First-principles data

With SevenNet-l3i5 (machine-learned potential), we obtain for AlInCu2 (P2/m) (remark: doubtful: it relaxed to a cell whose proportions differ from the given one's by over 8%) a K0 of 91 GPa. Calculations on trigonal Sn2GeSeTe2 (No. 164) (-1.6% (0001) biaxial strain) with PET-OMAD-S (machine-learned potential) yield an E_strained − E_unstrained of 2.333 meV atom⁻¹ and a mean in-plane normal stress in the tension-positive convention of -0.886 GPa. Calculations on tetragonal In2Ag (No. 139) (pressurized to 2 GPa) with LDA yield a cell volume per atom of 20 A^3/atom. As measured, In2Ag (I4/mcm) at ambient pressure has a volume of 22.17 Å³/atom (diffraction). Calculations on monoclinic SnCuInAg (No. 6) (+2.4% (001) biaxial strain) with LDA yield a N(E) within ~0.2 eV of EF of 0.341 states/eV per atom, an E_strained − E_unstrained of 5.854 meV atom⁻¹ and a mean in-plane normal stress in the tension-positive convention of 2.148 GPa. Calculations on rhombohedral CoTiCl6 (No. 146) with r²SCAN+rVV10 yield an enthalpy of formation of -1.6 eV atom⁻¹. With rev-vdW-DF2, we obtain for alpha-SnO (No. 129) a density ρ of 6.244 g/cm^3, a mean nearest-neighbour distance of 2.246 Å, a cell parameter a of 3.846 Å, a cell length c of 4.845 Å and a minimum Sn–neighbor distance d_min of 2.246 Å. Measurements on SnO (P4/nmm) find a density of 6.446 g/cm³ (tetragonal) and a = 3.804, c = 4.826 Å (tetragonal PbO (B10) type). With HSE06@PBE, we obtain for monoclinic Bi2Ca2O5 (No. 14) a calculated lowest direct bandgap of 2.962 eV. Calculations on orthorhombic InGaPSb (No. 25) with PBE yield a cell parameter a of 4.253 Å, a b of 4.316 Å, a cell length c of 6.124 Å, a density ρ of 4.982 g/cm^3, a mean nearest-neighbour distance of 2.559 Å and a shortest Ga nearest-neighbour distance of 2.485 Å. Calculations on tetragonal Mn2Ca2N (No. 123) (-0.5% (001) biaxial strain) with PBE yield a N(E) within ~0.4 eV of EF of 0.792 states/eV per atom, an E_strained − E_unstrained of 0.302 meV atom⁻¹ and a mean in-plane normal stress in the tension-positive convention of -0.551 GPa. Calculations on monoclinic Si2GeN4 (No. 11) (-1.2% (100) biaxial strain) with PET-OMat-S (machine-learned potential) yield a cell volume per atom of 11 A^3/atom. Calculations on rock-salt TiN (Fm-3m) with r2SCAN (remark: without LO-TO splitting) yield a top zone-centre optical mode of 520 cm⁻¹. Calculations on tetragonal AlIn2P2Sb (No. 119) (+1.5% (001) biaxial strain) with r2SCAN (remark: without LO-TO splitting) yield a top zone-centre optical mode of 367 cm⁻¹. With HSE06, we obtain for SnGe2Se2Te (P3m1) a calculated lowest direct bandgap of 0.538 eV. With LDA, we obtain for cubic GaBeCo2 (No. 225) a cell volume per atom of 10 A^3/atom. Calculations on hexagonal SnGa2CdO6 (No. 187) with HSEsol yield a calculated bandgap energy of 0.0 eV. With PET-MAD-S 1.6 (machine-learned potential), we obtain for hexagonal PtSrSb (No. 187) (lattice fixed to that of BaPtSb) (remark: without LO-TO splitting) a top zone-centre optical mode of 171 cm⁻¹.